Computed values

We ran RS-DDH on trigonal Mg<sub>2</sub>Zn<sub>6</sub>S<sub>5</sub>Se<sub>3</sub> [P3m1] and found that its calculated direct band gap is 3.123 eV. We ran HSE06 on rhombohedral CdPb<sub>3</sub>SeTe<sub>3</sub> [R3m] and found that its calculated direct band gap is 1.120 eV. When trigonal Cd<sub>3</sub>Se<sub>2</sub>Te [P3m1] is calculated with HSE06, the calculated direct band gap is 0.975 eV. When trigonal Ga<sub>6</sub>PAs<sub>4</sub>Sb [P3m1] is calculated with HSE06, the calculated direct band gap is 0.388 eV. We ran r2SCAN+rVV10 on ferroelectric orthorhombic hafnium(IV) oxide (+1.2% [100]/[010] shear strain) and found that its calculated direct band gap is 5.107 eV. Experimentally, unstrained HfO2 (monoclinic, P21/c) has a smallest direct gap of 5.61 eV (powder, 300 K, diffuse reflectance). When rhombohedral Li<sub>4</sub>SrAs<sub>2</sub> [R-3m] is calculated with PBEsol+D3(BJ), the calculated direct band gap is 1.369 eV. We ran mBJ on monoclinic Mg<sub>4</sub>TaNbN<sub>6</sub> [Cm] (pressure: 7.5 GPa) and found that its calculated direct band gap is 2.533 eV. When trigonal GaAl<sub>2</sub>P<sub>3</sub> [P3m1] is calculated with DD-r2SCANH, the calculated direct band gap is 3.173 eV. When orthorhombic Zr<sub>2</sub>TiPt<sub>3</sub>GeSi<sub>2</sub> [Imm2] (+0.75% [010]/[001] shear strain) is calculated with HSE06, the calculated direct band gap is 1.871 eV. When hexagonal magnesium boronitride (Mg<sub>3</sub>BN<sub>3</sub>) [P6<sub>3</sub>/m] is calculated with HSE06, the calculated direct band gap is 3.776 eV. When trigonal RbMgSbI<sub>6</sub> [P312] is calculated with HSE06, the calculated direct band gap is 3.225 eV and the harmonic mean of the directional hole effective masses is 4.205 m_0. We ran r2SCAN on monoclinic Ti<sub>2</sub>HgCl<sub>4</sub> [C2/m] (pressure: 2 GPa) and found that its calculated direct band gap is 0.382 eV. When hexagonal RbCaAt<sub>3</sub> [P6<sub>3</sub>/mmc] (lattice fixed to that of CsCaAt<sub>3</sub>) is calculated with LDA (VWN), the calculated direct band gap is 2.170 eV. We ran HSE06 on trigonal In<sub>2</sub>Al<sub>4</sub>Sb<sub>3</sub>As<sub>3</sub> [P3m1] and found that its calculated direct band gap is 0.364 eV. When Ag3SbTe4 [I-42m] is calculated with HSE12s (remark: doubtful), the calculated direct band gap is 0.414 eV. When BeZnS2 [R3m] (+1.6% biaxial strain in the (0001) plane) is calculated with HSE06, the calculated direct band gap is 4.453 eV.